Simulation summary

## Al2AsP in P-6m2, 1/1 superlattice
r2SCAN results
θD from elastic constants: 415.1 K

## CuAgCd10 in P4/mmm, 1/1 superlattice
r2SCAN results
electronic density of states near the Fermi level (within about 0.4 eV): 0.346 states/eV per atom

## Ni6MnBi in R-3m, 2/2 superlattice
PET-OMat-S (machine-learned potential) results
average volume per atom: 12.7 Å^3/atom

## TaNbPd in P4/nbm, 2/2 superlattice
TM results
electronic density of states near the Fermi level (within about 0.4 eV): 0.932 states/eV per atom

## RbCuC2 in P4/mmm
r2SCAN results
remark: doubtful: two programs disagree under PBEsol
R(589 nm): 19.71 %
optical constant n at 589 nm: 2.587
optical constant k at λ = 589 nm: 0.146

## CoSnPb in P4/nbm, 2/2 superlattice
r2SCAN results
ΔHf: 0.27 eV/atom

## Hg2Ge2SeS in Pmm2, 1/1 superlattice
optPBE-vdW results
remark: doubtful: it relaxed to a cell whose proportions differ from the given one's by over 8%
ΔHf: -0.18 eV/atom

## SrMgPd2Si2 in P-3m1
PBEsol+DMFT results
calculated electronic band gap: 0.00 eV

## Pd2AgAl in P4/mmm
r2SCAN results
mass per unit volume: 9.586 g/cm3
mean distance to the closest neighbouring atom: 2.647 Å
cell parameter a: 2.917 Å
lattice constant c: 7.080 Å
mean nearest-neighbour (NN) distance of aluminum for a coordination number of 12: 2.686 Å

## Fe4Ti2SiGe in P4/mmm, 3 + 3 superlattice
HSE06 results
mass per unit volume: 7.659 g/cm3
mean distance to the closest neighbouring atom: 2.450 Å
cell parameter a: 4.006 Å
lattice constant c: 17.02 Å
mean nearest-neighbour (NN) distance of germanium for a coordination number of 8: 2.466 Å
mean nearest-neighbour (NN) distance of silicon for a coordination number of 8: 2.442 Å

## molybdenum (Mo) in Im-3m
PBEsol results
νH: 0.300
polycrystalline longitudinal sound velocity: 6.593 km/s
S-wave velocity of the polycrystalline material: 3.522 km/s
θD from elastic constants: 471.5 K
lab value: Poisson's ratio = 0.293 (fiber), longitudinal speed of sound = 6250 m/s (bcc), transverse speed of sound = 3.35 km/s (polycrystal, 295 K), Debye temperature = 380 K (approximate value)

## Mn4FeCoNi2 in Pmmm, 1/1 superlattice
PBEsol results
remark: doubtful
average volume per atom: 10.3 Å^3/atom

## MgGeSbAs in I212121, 1 + 1 superlattice
SG4 results
remark: doubtful: the gap is so narrow that the bands may be inverted
hole conductivity effective mass (directional harmonic mean): 0.070 m_e

## molybdenum diarsenide (MoAs2) in Cmc2_1
PBEsol+DMFT results
largest persistent d-electron local moment in the paramagnet: 0.074 μ_B
maximum equal-time d-shell moment: 1.733 μ_B
quasiparticle mass enhancement factor m*/mb: 1.108

## indium(III) phosphide (InP) in P4_2/mnm
PBEsol results
electron band mass: 0.06 m_e
lab value: InP (F-43m): electron mass = 0.078 m_e (Γ valley)

## Zr2TeSe in P2_1/c, 2/2 superlattice
PET-OMAD-S (machine-learned potential) results
compression modulus: 98 GPa